Compound	Space group	System	experiment	Method	Remark	Average volume per atom [Å³/atom]
GeTiO$_3$	P4mm, tetragonal	-	-	LAK	-	13.2
C$_{14}$H$_{12}$O$_8$S$_4$	P$\bar{1}$, triclinic	-0.5% [001] uniaxial strain	unstrained C14H12O8S4 (P-1): volume = 11.43 Å³/atom (100 K, diffraction)	rVV10	doubtful: the cell isn't fully relaxed	11.0
IrNi$_6$Au	P4/mmm, tetragonal	-	-	r2SCAN	-	12.0
LiBaTeF	P4/nmm, tetragonal	-	-	PBEsol	-	24.0
BaO6Br2	C2/c	-	volume = 17.99 Å³/atom (diffraction)	r2SCAN	-	18.2
CuCd$_2$AlTe$_4$	I$\bar{4}$2m, tetragonal	-	-	r2SCAN	-	31.0
C$_{24}$H$_{16}$S$_2$	P2$_1$/c, monoclinic	under an applied pressure of 0.5 GPa	C24H16S2 (P21/c) at ambient pressure: volume = 10.14 Å³/atom (293 K, diffraction)	r²SCAN+D3(BJ)-ATM	-	9.3
Mg$_5$PdIn$_2$	I4/mmm, tetragonal	(001) biaxial strain, ε = -1%	-	PBEsol	-	19.7
CrTa$_4$NbGe$_6$	P2/m, monoclinic	-	-	PBEsol	-	17.2
cinnabar (mercury sulfide)	-	-	volume = 23.55 Å³/atom (diffraction)	r²SCAN+D3(BJ)	-	24.1
Sr2CuMnO3Se	P4/nmm	-	-	MACE-MPA-0 (machine-learned potential)	-	16.2
Ga$_2$AlN$_2$P	P3m1, trigonal	under an applied pressure of 20 GPa	-	rMS-RPBEl	-	12.4
Co$_7$Ni$_5$	Pmm2, orthorhombic	+3% [001] uniaxial strain	-	MACE-MPA-0 (machine-learned potential)	-	11.1
SnSi$_5$	P$\bar{3}$m1, trigonal	-	-	LDA	-	21.3
In$_5$GaSb$_6$	C222, orthorhombic	(010) biaxial strain, ε = +1%	-	PBEsol	-	33.9
Ru5Co	Pmmm	-	-	SevenNet-0 (machine-learned potential)	-	13.6
KNaZn$_3$O$_4$	Cm, monoclinic	-	-	r2SCAN	-	13.4
SrHfN$_2$O$_8$	P$\bar{3}$, trigonal	-	-	HSE06	-	11.6
spinel CoNi$_2$O$_4$	Fd$\bar{3}$m, cubic	-	-	PBEsol	doubtful	9.3
Ti$_4$CN$_3$	Cmmm, orthorhombic	-1.6% [010] uniaxial strain	-	PBEsol	-	9.4
Ag$_2$InGaSe$_4$	I$\bar{4}$, tetragonal	-	-	r2SCAN	-	27.9
cubic strontium stannate	-	-	SrSnO3 (Pnma): volume = 13.07 Å³/atom (diffraction)	PBEsol	-	13.3
NiCu$_4$Al$_2$	R$\bar{3}$m, rhombohedral	+0.8% [11$\bar{2}$0] uniaxial strain	-	SevenNet-l3i5 (machine-learned potential)	-	12.7
NbSnPtS$_6$	P3m1, trigonal	under an applied pressure of 4 GPa	-	r²SCAN+rVV10	-	18.9
Ba2Ag4In3Ga	P-4m2	-1% uniaxial strain along [110]	-	r2SCAN	-	26.2
L10 PtFe	P4/mmm, tetragonal	-	volume = 13.70 Å³/atom (diffraction)	r2SCAN	not the ground state	13.9
C24H20Si	P-421c	+0.5% biaxial strain in the (110) plane	unstrained C24H20Si (P-421c): volume = 10.29 Å³/atom (293 K, diffraction)	r²SCAN+D3(BJ)-ATM	-	9.6
TiCo$_2$NiSi$_5$	P3m1, trigonal	-0.8% [11$\bar{2}$0] uniaxial strain	-	GFN1-xTB (tight binding)	-	14.0
K$_2$Au$_2$HfTe$_4$	C222, orthorhombic	-	-	PET-MAD-S 1.6 (machine-learned potential)	-	32.3
CoCuIn	I4mm, tetragonal	under an applied pressure of 8 GPa	-	r2SCAN	-	13.2
PuGe$_2$	C2/c, monoclinic	-	PuGe2 (I41/amd): volume = 19.36 Å³/atom (diffraction)	MACE-MPA-0 (machine-learned potential)	-	21.8
Rb$_2$Cu$_2$STe	Amm2, orthorhombic	-1.5% [010] uniaxial strain	-	r2SCAN	-	34.1